compound  symmetry  case  functional  calculated VBM–CBM gap [eV]  measured
sphalerite-type CdSe  -  -  PBE+D4  0.62  band gap = 1.7 eV (zincblende, 300 K)
hexagonal InTe  P63/mmc  2D form, 2 layers thick  DFT (r2SCAN)  1.23  InTe (P63/mmc): band gap = 2.1 eV (film, 1 layer, scanning tunnelling spectroscopy)
Mg3CdZn2S6  C2  -  DFT (PBEsol)  2.35  -
monoclinic W6Mo  C2/m  (110) face, slab thickness = 4.3 Å  r2SCAN+SOC  0.00  -
rhombohedral AgBiAsCl  R3m  2D form, layer count 1  PBE+D3(BJ)  0.38  -
MoTe4Br  P-1  sheet, 2 layers  DFT (LDA)  0.91  -
diamond cubic Si  Fd-3m  (001) face, film thickness: 8.2 Å, termination: H  AM05  1.43  bulk Si (diamond structure, Fd-3m): band gap = 1.12 eV
tetragonal NaTaS2O  P4/mmm  -  DFT (PBE)  0.00  -
monoclinic CoFe  P21/m  -  DFT (LDA)  0.00  CoFe (phase not stated): band gap = 0 eV (metallic, no gap)
antiperovskite Ca3PbO  Pm-3m  -  DFT (PBE)  0.00  -
monoclinic AsP  C2  2D form, 2 layers thick  PBE+rVV10L  0.24  bulk AsP (alloy, Cmce): band gap = 0.23 eV (FTIR absorption)
trigonal GaBP2  P3m1  (11-20) face, slab thickness = 3.5 Å  DFT (PBE)  1.27  -
monoclinic Bi3SbTe6  Pm  2D form, 2 layers thick  rev-vdW-DF2  0.51  -
rhombohedral ordered AlP0.5As0.5  R3m  (11-20) face, slab thickness = 9.9 Å  HSE03  1.38  -
ceria (CeO2)  Fm-3m  (111) face, slab thickness = 6.3 Å  revPBE+D3(BJ)  1.40  bulk CeO2 (cubic, Fm-3m): band gap = 3.2 eV
wurtzite GaN  P63mc  (10-10) surface, 5.6 Å film  PBE0@PBE  3.62  bulk GaN (2H, P63mc): band gap = 3.4 eV
LuSi2  P6/mmm  (11-20) surface, 4.1 Å film  DFT (PBEsol)  0.00  -
rhombohedral AsPI6  R3  -  PBE0  3.23  -
tetragonal HfTi2N3  I4/mmm  (110) face, slab thickness = 6.5 Å  WC  0.00  -
monoclinic Bi2TeSSe  Pm  -  RPBE+D3  0.58  -
orthorhombic ordered Mg0.5Zn0.5S0.75Se0.25  Pmm2  -  DFT (PBEsol)  2.09  -
orthorhombic MgSiN2  Pna21  (010) surface, 16.2 Å film  DFT (PBE)  3.00  bulk MgSiN2 (Pna21): band gap = 5.6 eV (X-ray emission and absorption)
trigonal TiO2  P3221  -  hybrid DFT (HSE06)  5.07  TiO2 (phase not stated): band gap = 3.0 eV (bulk)
tetragonal Y2BiO2  I4/mmm  (100) face, slab thickness = 3.9 Å  DFT (LDA)  0.00  bulk Y2BiO2 (I4/mmm): band gap = 0 eV (a metal, no gap)